First-principles data

hexagonal-diamond Ge in P63/mmc by GFN1-xTB (tight binding) => shear modulus (Hill average) 32.15 GPa, Young's modulus (Hill average) 83.66 GPa, elastic constant C11 117.2 GPa, elastic constant C12 53.53 GPa, elastic constant C13 39.84 GPa, elastic constant C33 129.3 GPa [lab value: Ge (Fd-3m): shear modulus = 54.5 GPa (isotropic aggregate from single-crystal elastic data), Young's modulus = 132 GPa]
ordered Mg₀.₇₅Zn₀.₂₅O in P4/mmm, #123 by DFT (r2SCAN) => shear modulus (Hill average) 119.2 GPa, Young's modulus (Hill average) 291.6 GPa, elastic constant C11 345.8 GPa, elastic constant C12 66.99 GPa, elastic constant C13 113.1 GPa
CoCu₂Ni in Cmmm, #65 by PET-OMat-S (machine-learned potential) => shear modulus (Hill average) 62.26 GPa, Young's modulus (Hill average) 166.3 GPa, Poisson's ratio (Hill average) 0.336, longitudinal speed of sound in a polycrystal 5.293 km/s, transverse speed of sound in a polycrystal 2.631 km/s, elastic Debye temperature 391.8 K
CaTa₂O₆ in Fm3̄m, #225 by DFT (r2SCAN) => shear modulus (Hill average) 117.6 GPa, Young's modulus (Hill average) 300.1 GPa, elastic constant C11 502.1 GPa, elastic constant C12 84.16 GPa, elastic constant C44 78.42 GPa
wurtzite GaSb in P6₃mc, #186 by AM05 => shear modulus (Hill average) 30.87 GPa, Young's modulus (Hill average) 76.74 GPa, elastic constant C11 95.12 GPa, elastic constant C12 31.64 GPa, elastic constant C13 21.35 GPa, elastic constant C33 108.8 GPa [lab value: GaSb (F-43m): shear modulus = 34.2 GPa (isotropic average of measured elastic constants); GaSb (zincblende, F-43m): Young's modulus = 88 GPa (isotropic polycrystal average)]
SnZn₃O₄ in C2/m, #12 by SevenNet-l3i5 (machine-learned potential) => shear modulus (Hill average) 33.25 GPa, Young's modulus (Hill average) 87.77 GPa, Poisson's ratio (Hill average) 0.320, longitudinal speed of sound in a polycrystal 4.444 km/s, transverse speed of sound in a polycrystal 2.288 km/s, elastic Debye temperature 329.8 K
PtNi₂Fe₃ in P3m1, #156 by EAM (force field) => shear modulus (Hill average) 64.47 GPa, Young's modulus (Hill average) 174.0 GPa, elastic constant C11 323.1 GPa, elastic constant C12 144.3 GPa, elastic constant C13 111.3 GPa, elastic constant C33 349.6 GPa
B1 AlN by DFT (PBE) => shear modulus (Hill average) 216.0 GPa, Young's modulus (Hill average) 504.8 GPa, elastic constant C11 428.4 GPa, elastic constant C12 166.4 GPa, elastic constant C44 302.1 GPa [lab value: AlN (P63mc): shear modulus = 137 GPa (ceramic, 298 K); AlN (phase not stated): Young's modulus = 310 GPa (ceramic, liquid-phase sintered)]
TlGaBi₂ in P4/mmm, #123 by PET-OMAD-S (machine-learned potential) => shear modulus (Hill average) 9.56 GPa, Young's modulus (Hill average) 26.78 GPa, elastic constant C11 57.34 GPa, elastic constant C12 48.00 GPa, elastic constant C13 39.97 GPa, elastic constant C33 45.97 GPa
CaGe₃Se₂S₂ in P4/mmm, #123 by DFT (PBEsol) => shear modulus (Hill average) 40.89 GPa, Young's modulus (Hill average) 101.5 GPa, elastic constant C11 166.0 GPa, elastic constant C12 14.17 GPa, elastic constant C13 13.74 GPa, elastic constant C33 173.1 GPa
BaLi₂Se₂ in I4/mmm, #139 by PET-OMat-S (machine-learned potential) => shear modulus (Hill average) 20.86 GPa, Young's modulus (Hill average) 52.73 GPa, elastic constant C11 82.00 GPa, elastic constant C12 10.73 GPa, elastic constant C13 21.62 GPa, elastic constant C33 63.59 GPa
ordered ScIn₀.₅Al₀.₅O₃ in P6̄m2, #187 by SevenNet-0 (machine-learned potential) => shear modulus (Hill average) 66.26 GPa, Young's modulus (Hill average) 175.9 GPa, elastic constant C11 263.1 GPa, elastic constant C12 157.8 GPa, elastic constant C13 112.8 GPa, elastic constant C33 246.3 GPa
IrNi2AgAl4 in P4/mmm by PET-OMat-S (machine-learned potential) => shear modulus (Hill average) 37.33 GPa, Young's modulus (Hill average) 103.6 GPa, elastic constant C11 248.2 GPa, elastic constant C12 73.58 GPa, elastic constant C13 142.3 GPa, elastic constant C33 167.4 GPa
In₃GaAsBi₃ in Pmm2, #25 by PET-OMat-S (machine-learned potential) => shear modulus (Hill average) 16.69 GPa, Young's modulus (Hill average) 42.99 GPa
cubic BaSnO₃ in Pm3̄m, #221 by DFT (r2SCAN) => shear modulus (Hill average) 102.6 GPa, Young's modulus (Hill average) 251.9 GPa, elastic constant C11 289.4 GPa, elastic constant C12 86.81 GPa, elastic constant C44 103.4 GPa [lab value: shear modulus = 99.9 GPa (cubic, ceramic), Young's modulus = 244 GPa (cubic, ceramic, 298 K, about 95% dense)]
B1 HfN by SevenNet-l3i5 (machine-learned potential) => shear modulus (Hill average) 117.9 GPa, Young's modulus (Hill average) 307.2 GPa, elastic constant C11 487.9 GPa, elastic constant C12 145.3 GPa, elastic constant C44 91.47 GPa, Poisson's ratio (Hill average) 0.303 [lab value: shear modulus = 174 GPa (rock salt), Young's modulus = 420 GPa (ceramic, 298 K, stoichiometric, porosity unknown), C11 = 679 GPa (rock salt), C12 = 119 GPa (295 K, neutron scattering), C44 = 150 GPa (rock salt), Poisson's ratio = 0.25 (cubic)]
LaCu₄Al₈ in I4/mmm, #139 by PET-MAD-S 1.6 (machine-learned potential) => shear modulus (Hill average) 56.48 GPa, Young's modulus (Hill average) 139.0 GPa, elastic constant C11 172.7 GPa, elastic constant C12 46.21 GPa, elastic constant C13 45.99 GPa, elastic constant C33 153.9 GPa
cubic SrTiO3 in Pm-3m by MACE-MPA-0 (machine-learned potential) => shear modulus (Hill average) 108.3 GPa, Young's modulus (Hill average) 269.0 GPa, elastic constant C11 313.9 GPa, elastic constant C12 103.9 GPa, elastic constant C44 110.5 GPa [lab value: shear modulus = 117 GPa (perovskite, isotropic aggregate value), Young's modulus = 285 GPa, C11 = 316 GPa (cubic perovskite), C12 = 100.64 GPa (cubic, single crystal, 298 K), C44 = 123.6 GPa (single crystal, 293 K, ultrasonic)]
Sr₂HfNbO₆ in P4/mmm, #123 by SevenNet-l3i5 (machine-learned potential) => shear modulus (Hill average) 72.81 GPa, Young's modulus (Hill average) 190.5 GPa, elastic constant C11 329.4 GPa, elastic constant C12 88.98 GPa, elastic constant C13 87.72 GPa, elastic constant C33 302.0 GPa
ordered PtNiSi₀.₅Ge₁.₅ in Pm, #6 by MACE-MPA-0 (machine-learned potential) => shear modulus (Hill average) 51.16 GPa, Young's modulus (Hill average) 136.2 GPa
TlPbI₃ in Pm3̄m, #221 by PET-OMat-S (machine-learned potential) => shear modulus (Hill average) 5.06 GPa, Young's modulus (Hill average) 13.69 GPa, elastic constant C11 37.90 GPa, elastic constant C12 4.06 GPa, elastic constant C44 1.55 GPa, Poisson's ratio (Hill average) 0.351
ordered Na₀.₅Li₀.₅AlSe₂ in P4/mmm, #123, using the NaLiSc₂Se₄ cell parameters by PET-OMAD-S (machine-learned potential) => shear modulus (Hill average) 28.46 GPa, Young's modulus (Hill average) 69.57 GPa, elastic constant C11 84.15 GPa, elastic constant C12 19.63 GPa, elastic constant C13 14.97 GPa, elastic constant C33 109.7 GPa
Nb₅Pt₃Si₈ in Pm, #6 by PET-OMAD-S (machine-learned potential) => shear modulus (Hill average) 56.84 GPa, Young's modulus (Hill average) 153.9 GPa, Poisson's ratio (Hill average) 0.354, longitudinal speed of sound in a polycrystal 5.339 km/s, transverse speed of sound in a polycrystal 2.537 km/s, elastic Debye temperature 344.7 K
rutile SnO₂ in P4₂/mnm, #136, relaxed from Imma by DFT (r2SCAN) => shear modulus (Hill average) 98.23 GPa, Young's modulus (Hill average) 254.5 GPa, elastic constant C11 254.1 GPa, elastic constant C12 174.6 GPa, elastic constant C13 151.9 GPa, elastic constant C33 437.6 GPa [lab value: shear modulus = 101.8 GPa (cassiterite (rutile structure), 298 K, isotropic average), Young's modulus = 263 GPa (298 K), C11 = 261.7 GPa (single crystal), C12 = 177 GPa (single crystal, ultrasonic pulse superposition), C13 = 155.5 GPa (single crystal), C33 = 449.6 GPa (single crystal)]
2H delafossite CuGaO₂ by DFT (PBE) => shear modulus (Hill average) 57.85 GPa, Young's modulus (Hill average) 153.6 GPa, elastic constant C11 219.8 GPa, elastic constant C12 79.00 GPa, elastic constant C13 91.47 GPa
Ba₂SrZr₃O₉ in P3̄m1, #164 by SevenNet-l3i5 (machine-learned potential) => shear modulus (Hill average) 85.39 GPa, Young's modulus (Hill average) 215.4 GPa, elastic constant C11 261.8 GPa, elastic constant C12 89.50 GPa, elastic constant C13 100.0 GPa, elastic constant C33 249.6 GPa
CdZnSe2 in P3m1 by PET-OMAD-S (machine-learned potential) => shear modulus (Hill average) 19.68 GPa, Young's modulus (Hill average) 52.79 GPa, elastic constant C11 79.95 GPa, elastic constant C12 43.52 GPa, elastic constant C13 37.82 GPa, elastic constant C33 100.9 GPa
Ga5P4Sb in I-4 by GFN1-xTB (tight binding) => shear modulus (Hill average) 34.97 GPa, Young's modulus (Hill average) 89.34 GPa, elastic constant C11 106.0 GPa, elastic constant C12 43.40 GPa, elastic constant C13 50.75 GPa, elastic constant C33 99.87 GPa
PbHgTe₂ in R3̄m, #166 by PET-OMAD-S (machine-learned potential) => shear modulus (Hill average) 11.60 GPa, Young's modulus (Hill average) 32.07 GPa, elastic constant C11 60.94 GPa, elastic constant C12 39.15 GPa, elastic constant C13 36.35 GPa, elastic constant C33 62.56 GPa
cubic CsPbBr₃ in Pm3̄m, #221 by revTPSS => shear modulus (Hill average) 8.61 GPa, Young's modulus (Hill average) 22.57 GPa, elastic constant C11 47.71 GPa, elastic constant C12 6.08 GPa, elastic constant C44 4.30 GPa [lab value: C44 = 2.45 GPa (at 420 K, by inelastic neutron scattering, on a single crystal); CsPbBr3 (Pnma): Young's modulus = 15.8 GPa]
zinc-blende Si₀.₅Ge₀.₅ by GFN1-xTB (tight binding) => shear modulus (Hill average) 39.40 GPa, Young's modulus (Hill average) 100.9 GPa, energy relative to the Pmma structure 18.29 meV/atom, Poisson's ratio (Hill average) 0.280, Vickers hardness (empirical estimate) 5.949 GPa
BaHfPCl in R3m, #160 by PET-OMat-S (machine-learned potential) => shear modulus (Hill average) 19.36 GPa, Young's modulus (Hill average) 50.15 GPa, elastic constant C11 69.44 GPa, elastic constant C12 28.17 GPa, elastic constant C13 28.12 GPa, elastic constant C33 60.69 GPa